Simulation summary

chalcopyrite CuAlS2 (I-42d) (+2% uniaxial strain along [001]) was studied in PBEsol (remark: without LO-TO splitting), where its ω_max(Γ) equals 437 1/cm. As measured, unstrained CuAlS2 (I-42d) has a highest zone-centre phonon of 446 cm⁻¹ (single crystal, 300 K, Raman scattering). Li2RbCsSe2 (P4mm) was studied in PBEsol, where its directional harmonic mean hole mass ⟨1/mh*⟩⁻¹ equals 0.875 m₀, its arithmetic mean of the Voigt and Reuss shear moduli equals 12.72 GPa, its polycrystalline Young's modulus (Hill) equals 31.75 GPa, its elastic constant C11 equals 43.41 GPa and its elastic constant C12 equals 9.99 GPa. Within PBEsol, Al4Pt2MoTa (Pmmm) is found to have a mean atomic volume of 15.1 Å³/atom. Within PET-OMat-S (machine-learned potential), HfTiGe2O8 (I-4) (at 4 GPa) is found to have a mean atomic volume of 10.0 Å³/atom. Within LDA, MnNi4Ge3 (Im-3m) (remark: not the ground state) is found to have a net spin moment of 0.44 μB/atom. Within r2SCAN, Sn2S3 (C2/m) is found to have a N(E) within ~0.4 eV of EF of 0.309 states/eV per atom. Zn2GeTe4 (I-42m) was studied in HSE06, where its mean atomic volume equals 31.3 Å³/atom. Within r2SCAN, CuRh (P4/mmm) is found to have a crystal density of 10.75 g/cm³, an average nearest-neighbor distance ⟨dNN⟩ of 2.612 Å, an a of 2.668 Å, a lattice constant c of 3.612 Å and an average of the 12 shortest interatomic distances from the Cu site of 2.631 Å. Within PBEsol, Ba2SrNBi (P4/mmm) is found to have an arithmetic mean of the Voigt and Reuss shear moduli of 29.58 GPa, a polycrystalline Young's modulus (Hill) of 71.74 GPa, an elastic constant C11 of 78.15 GPa, an elastic constant C12 of 21.56 GPa, an elastic constant C13 of 22.02 GPa and an elastic constant C33 of 87.34 GPa. Within r2SCAN, eta-AuSn4 (Ccce) (-0.8% uniaxial strain along [100]) is found to have a lowest q = 0 optical phonon frequency ν_opt (minus sign if imaginary) of 33.25 1/cm. Within PBEsol, SnRh5 (R32) is found to have a K0 of 250 GPa. Within r2SCAN, Ti2GeC (R-3m) is found to have a phonon-limited in-plane resistivity ρab at room temperature of 33.01 μΩ cm, a phonon contribution to the c-axis resistivity at room temperature of 60.75 μΩ cm, an electron-phonon mass enhancement parameter λ of 0.716 and a 300 K electron mean free path of 3.456 nm. Experiment gives Ti2GeC (211 MAX phase, P63/mmc) a resistivity of 30 μΩ cm (300 K). Experiment gives Ti2GeC (phase not stated) a resistivity of 30 μΩ cm (298 K, bulk sample, RRR 3.2). PtSnZrS6 (P3m1) was studied in r2SCAN+D3(BJ), where its directional harmonic mean hole mass ⟨1/mh*⟩⁻¹ equals 1.396 m₀. Be2ZnHgSe4 (I-4) was studied in GLLB-SC, where its CBM effective mass equals 0.19 m₀. Mg2ScNbO6 (R3) was studied in optB86b-vdW, where its directional harmonic mean hole mass ⟨1/mh*⟩⁻¹ equals 2.017 m₀. Within MACE-MPA-0 (machine-learned potential), Cu2SiS3 (Imm2) (-0.75% biaxial strain in the (010) plane) is found to have an E_strain of 0.865 meV/atom and a mean biaxial stress (tension positive) of -1.048 GPa. Na2Hf2O5 (C2/m) was studied in PBEsol, where its static dielectric constant κ equals 9.7. GaIn3NSb3 (R3m) was studied in HSE06, where its calculated energy band gap equals 0.00 eV. Within optB86b-vdW, BaSe3 (C2/m) is found to have a mean atomic volume of 28.8 Å³/atom. As measured, BaSe3 (P-421m) has a volume of 28.15 Å³/atom (diffraction). PbCd3SSe3 (Pmm2) was studied in PBEsol, where its mean atomic volume equals 29.5 Å³/atom. Ge3Si3C2 (R3m) was studied in r2SCAN, where its formation energy per atom equals 0.44 eV per atom. Within PBEsol, CdCu2SiSSe3 (Cm) is found to have a mean atomic volume of 21.0 Å³/atom. RuMnLaP2 (I-4m2) was studied in PBEsol, where its N(E) within ~0.4 eV of EF equals 0.649 states/eV per atom. 2H-NbS2 (P63/mmc) was studied in GFN1-xTB (tight binding) (remark: doubtful: it relaxed to a cell whose proportions differ from the given one's by over 8%), where its lowest q = 0 optical phonon frequency ν_opt (minus sign if imaginary) equals -30.50 1/cm. NiO2F2 (P-1) was studied in rVV10, where its mean atomic volume equals 11.4 Å³/atom. Within r2SCAN, Co2Mo (Immm) (ε_biax = +1% in the (001) plane) is found to have a lowest q = 0 optical phonon frequency ν_opt (minus sign if imaginary) of 150.8 1/cm. Within r2SCAN+rVV10, AlNi2AgO4 (I-42m) is found to have a mean atomic volume of 11.5 Å³/atom. Within LDA, InAl2As2Bi (Pm) is found to have an arithmetic mean of the Voigt and Reuss shear moduli of 29.26 GPa, a polycrystalline Young's modulus (Hill) of 75.03 GPa, a Poisson's ratio (Voigt–Reuss–Hill average) of 0.282, a longitudinal sound speed in the polycrystalline material of 4.181 km s⁻¹, a polycrystalline transverse sound velocity of 2.304 km s⁻¹ and a θD^el of 256.4 K. Sc6Ca2O (Fm-3m) was studied in PBEsol, where its Poisson's ratio (Voigt–Reuss–Hill average) equals 0.326. Within AM05, Rb4SeTe (R-3m) is found to have a calculated energy band gap of 1.88 eV. Zn2Au2La (I4/mmm) (+1% uniaxial deformation along [001]) was studied in HISS+SOC, where its N(E) within ~0.2 eV of EF equals 0.463 states/eV per atom, its E_strain equals 0.359 meV/atom and its stress along the uniaxial loading direction (positive for tension) equals 0.554 GPa. Ta2W2Si7Ge (I4mm) was studied in PBEsol, where its elastic constant C33 equals 479.0 GPa, its elastic constant C44 equals 205.9 GPa, its Poisson's ratio (Voigt–Reuss–Hill average) equals 0.172, its longitudinal sound speed in the polycrystalline material equals 6.680 km s⁻¹, its polycrystalline transverse sound velocity equals 4.202 km s⁻¹ and its θD^el equals 571.0 K.